When HBr₂ (space group C2/m) is calculated with DFT-HSE06, the computed lowest direct bandgap is 3.62 eV. As measured, NaMnO2 (β, Pmmn) has a density of 4.2 g/cm³. When NaMnO₂ (space group I4₁/amd) is calculated with DFT-HSE06, the computed lowest direct bandgap is 3.56 eV and the theoretical density is 4.30 g/cm3. We ran DFT-HSE06 on BeCO₃ (space group P3₁21) and found that its computed lowest direct bandgap is 8.25 eV, its theoretical density is 2.62 g/cm3 and its E_hull (compound itself excluded from the hull) is 49 meV atom⁻¹. When LiCuPt2O6 (space group Cm) is calculated with DFT-HSE06, the computed lowest direct bandgap is 1.58 eV. When Mn₂FeH₆ (space group Fm3̄m) is calculated with DFT-r2SCAN, the computed lowest direct bandgap is 2.12 eV. We ran DFT-HSE06 on RbBiHgF₆ (space group P6̄) and found that its computed lowest direct bandgap is 4.94 eV. We ran HSEsol on K4BeP2 (space group R-3m) and found that its computed lowest direct bandgap is 1.87 eV, its theoretical density is 1.72 g/cm3 and its E_hull (compound itself excluded from the hull) is -52 meV atom⁻¹. When BaCdOS (space group P6₃mc) is calculated with DFT-HSE06, the computed lowest direct bandgap is 3.03 eV. We ran DFT-r2SCAN on BaHg₂InTe₄ (space group P222) and found that its computed lowest direct bandgap is 1.31 eV. In experiments on InOCl (Pmmn), the density is 4.64 g/cm³. We ran HSEsol on InOCl (space group C2/m) and found that its computed lowest direct bandgap is 3.84 eV, its theoretical density is 4.94 g/cm3 and its E_hull (compound itself excluded from the hull) is 61 meV atom⁻¹. We ran DFT-r2SCAN on Mg₃Ni₄O₈ (space group R3̄m) and found that its computed lowest direct bandgap is 1.07 eV. When LiScAl₂O₅ (space group Cmcm) is calculated with DFT-HSE06, the computed lowest direct bandgap is 4.85 eV. We ran DFT-HSE06 on cubic perovskite BaSiO₃ and found that its computed lowest direct bandgap is 3.16 eV. When SmVO4 (space group I41/amd) is calculated with DFT-r2SCAN (remark: 4f levels left out), the computed lowest direct bandgap is 3.36 eV. We ran DFT-HSE06 on Li7SbSi2O10 (space group C2/m) and found that its computed lowest direct bandgap is 5.79 eV. We ran DFT-r2SCAN on ZnFe₂TcO₆ (space group R3) and found that its computed lowest direct bandgap is 1.20 eV. As measured, GaP (F-43m) has a density of 4.13 g/cm³ (theoretical density). As measured, GaP (P63mc) has a band gap of 2.19 eV (nanostructure, film, 10 K, photoluminescence excitation). When wurtzite GaP (space group P63mc) is calculated with DFT-HSE06, the computed lowest direct bandgap is 2.13 eV, the theoretical density is 4.09 g/cm3 and the E_hull (compound itself excluded from the hull) is 10 meV atom⁻¹. When TlLuO₂ (space group P3̄m1) is calculated with HSE06+D3, the computed lowest direct bandgap is 2.70 eV and the theoretical density is 10.64 g/cm3. We ran r²SCANh on AlSi₃P (space group Cc) and found that its computed lowest direct bandgap is 1.86 eV, its theoretical density is 2.31 g/cm3 and its E_hull (compound itself excluded from the hull) is 220 meV atom⁻¹. We ran DFT-PBE on Ba₂Y₂S₅ (space group C2/m) and found that its computed lowest direct bandgap is 1.55 eV. We ran DFT-HSE06 on Rb₂TeO₄ (space group I4/mmm) and found that its computed lowest direct bandgap is 3.72 eV. We ran r²SCAN+U on FeF₂ (space group I4₁/amd) and found that its computed lowest direct bandgap is 3.17 eV. When Ba₂MgF₆ (space group Fm3̄m) is calculated with DFT-r2SCAN, the computed lowest direct bandgap is 7.35 eV. We ran r²SCAN+rVV10 on SiClF₃ (space group P2₁/c) and found that its computed lowest direct bandgap is 7.08 eV. We ran DFT-HSE06 on BaTbCuS₃ (space group Cmcm) (remark: 4f levels left out) and found that its computed lowest direct bandgap is 2.32 eV. When Co2O3 (space group R-3c) (no spin) is calculated with DFT-PBE, the computed lowest direct bandgap is 0.65 eV. We ran DFT-HSE06 on SrCd2I6 (space group P-31m) and found that its computed lowest direct bandgap is 3.57 eV. We ran DFT-HSE06 on LiLuOF2 (space group P21/m) and found that its computed lowest direct bandgap is 6.53 eV. We ran DFT-HSE06 on Ni2In-type CaH₂ (space group P6₃/mmc) and found that its computed lowest direct bandgap is 3.42 eV. When K₂CdSiS₄ (space group C2) is calculated with HSEsol, the computed lowest direct bandgap is 3.86 eV, the theoretical density is 2.65 g/cm3 and the E_hull (compound itself excluded from the hull) is 47 meV atom⁻¹. When CoBe4Al (space group F-43m) is calculated with DFT-r2SCAN, the computed lowest direct bandgap is 0.76 eV. When CdAsO₂F (space group P1) is calculated with HSE06+D3, the computed lowest direct bandgap is 3.70 eV, the theoretical density is 5.39 g/cm3 and the E_hull (compound itself excluded from the hull) is 78 meV atom⁻¹.